CBrN [P4/nmm], at 1 GPa; DFT-LDA; atomic volume: 18.9 A^3/atom
2H-GaAs, (11-20) biaxial strain, ε = +3%; GFN1-xTB (tight binding); atomic volume: 25.1 A^3/atom [experiment: unstrained GaAs (F-43m): volume = 22.59 Å³/atom (diffraction)]